KPuCl5 (C2/c) / r²SCAN+U / mean Bader charge on potassium atoms: 0.89 e / mean Bader charge on plutonium atoms: 2.30 e / mean Bader charge on chlorine atoms: -0.64 e
Ge3LaPt6Si (P-6m2) / r2SCAN / cell volume per atom: 16.6 A^3/atom
La2NiPt (P21/m) / r2SCAN / intensity reflection coefficient at 450 nm: 54 % / intensity reflection coefficient at 550 nm: 53 % / intensity reflection coefficient at 633 nm: 57 % / intensity reflection coefficient at 650 nm: 57 %
SrPd2Sb2 (P4/nmm) / r2SCAN / mean Bader charge on strontium atoms: 1.44 e / mean Bader charge on palladium atoms: -0.66 e / mean Bader charge on antimony atoms: -0.06 e
barium molybdate (I4_1/amd) / r2SCAN / in-plane (ab) hole effective mass: 3.7 mₑ / effective hole mass along the crystallographic c axis: 4.8 mₑ
ordered Mg0.2Zn0.8Ga (C2/m) / r2SCAN / bare plasma frequency ωpl: 5.36 eV / root-mean-square Fermi velocity: 9.09 ×10⁵ m/s / ρλ: 16.6 ×10⁻¹⁶ Ω m² / smallest intraband plasma frequency: 4.60 eV / maximum Drude plasma frequency: 5.79 eV / ρλ product along the best axis: 14.6 ×10⁻¹⁶ Ω m²
Al2La3Zn4 (C2/m) / r2SCAN / elastic stiffness C11: 102 GPa / elastic stiffness C12: 45.0 GPa / elastic stiffness C13: 38.8 GPa / elastic stiffness C22: 118 GPa / elastic stiffness C23: 28.7 GPa / elastic stiffness C33: 94.5 GPa
Y2Bi2O7 (Fd-3m) / r2SCAN / intensity reflection coefficient at 450 nm: 17 % / intensity reflection coefficient at 550 nm: 23 % / intensity reflection coefficient at 633 nm: 18 % / intensity reflection coefficient at 650 nm: 18 %
Rh2SbTe2 (P6_3/mmc) / r²SCAN+rVV10 / mean Bader charge on rhodium atoms: -0.36 e / mean Bader charge on antimony atoms: 0.50 e / mean Bader charge on tellurium atoms: 0.10 e
Mg31NiO32 (Pm-3m) / r²SCAN+U / band gap pressure coefficient: 10.9 meV/GPa / calculated volume deformation potential of the band gap aV: -1.83 eV / inverse volume compressibility: 168 GPa
NdMgSi2 (I41/amd) / r2SCAN / avg. Bader vol. (Nd): 21.1 Å^3 / avg. Bader vol. (Mg): 8.0 Å^3 / avg. Bader vol. (Si): 27.1 Å^3
PdPtZr2 (Amm2) / r2SCAN / wavelength of the dip in reflectivity: 400 nm / minimum reflectance of the dip: 41 %
Ga5Mg6Sn (Cmmm) / r2SCAN / elastic stiffness C44: 17.3 GPa / elastic stiffness C55: 19.6 GPa / elastic stiffness C66: 24.4 GPa
Fe4PtRh (Cmmm) / r2SCAN / cell volume per atom: 13.0 A^3/atom
erbium oxysulfide (P-3m1) / r2SCAN / cell volume per atom: 15.8 A^3/atom
Ge2La5Ru3 (I2_13) / r2SCAN / elastic stiffness C11: 122 GPa / elastic stiffness C12: 57.5 GPa / elastic stiffness C44: 20.0 GPa
CaGeBr4 (C2/m) / r²SCAN+rVV10 / abs(CQ) for Ge: 3.83 MHz / frequency of the uppermost Ge NQR line: 0.628 MHz
Zn4In (Cmcm) / r2SCAN / first-neighbor distance r(Zn–Zn): 2.60 Å / shortest Zn–In distance: 2.86 Å
MnP3O9 (Cc) / r²SCAN+U / bulk modulus K: 49 GPa
Cs4RbK3H8 (R-3m) / r²SCAN+rVV10 / in-plane (ab) hole effective mass: 1.4 mₑ / effective hole mass along the crystallographic c axis: 0.72 mₑ
C13H18N6O (P-1) / HSE06 / calculated minimum direct energy gap: 3.91 eV / calculated Eg (with SOC): 3.90 eV
CrGaO6Ta (P4_2nm) / r²SCAN+U / ⟨μ_spin(Cr)⟩ including induced moments: 2 μ_B
La2Na3Te6Tm (C2/m) / r²SCAN+rVV10 (remark: 4f levels left out) / ΔE_hull: 7 meV per atom / mass density: 5.40 g cm⁻³ / formation enthalpy with spin-orbit coupling: -1.591 eV atom⁻¹
Zn2Cr3O8 (P-1) / r²SCAN+U / elastic stiffness C45: 1.5 GPa / elastic stiffness C46: 15.8 GPa / elastic stiffness C56: -1.1 GPa
CuIr2MgSc4 (R-3m) / r2SCAN / average imaginary part of the interband relative permittivity (800–2500 nm): 29
Ca3N6NpY2 (C2/m) / r2SCAN / conduction-band effective mass at 3° from the normal to the (001) plane: 5.6 mₑ / effective electron mass in the b direction: 5.9 mₑ / electron effective mass at 3° from the a axis: 9.0 mₑ
C8H8N6O3 (P-1) / r²SCAN+rVV10 shifted to the HSE06 gap / n∞: 1.85 / optical permittivity ε_opt: 3.41 / refractive index n (λ = 589 nm): 1.93 / Δn(λ → ∞): 0.623 / birefringence at 589 nm: 0.756 / Abbe no.: 13
CaAuZn (Pnma) / r2SCAN / mean Bader charge on calcium atoms: 1.41 e / mean Bader charge on gold atoms: -1.41 e / mean Bader charge on zinc atoms: 0.01 e
Fe2IrPt (P4/mmm) / r2SCAN / PDOS(EF) of iron 3d orbitals per eV per atom of Fe: 0.56 / PDOS(EF) of iridium 5d orbitals per eV per atom of Ir: 0.41 / PDOS(EF) of platinum 5d orbitals per eV per atom of Pt: 0.24
Au3Ca2Cu (Fmmm) / r2SCAN / lightness (L*): 78 / a* value: -2 / colour coordinate b*: 7 / CIELAB chroma C*: 7
Hf2Pt9Cu (P4/mmm) / r2SCAN / abs(CQ) for Cu: 4.83 MHz / frequency of the uppermost Cu NQR line: 2.41 MHz
CoAu2(CN)8·8H2O (P-1) / r²SCAN+rVV10 / cell volume per atom: 11.7 A^3/atom; vs experimental value: volume = 12.53 Å³/atom (293 K, diffraction)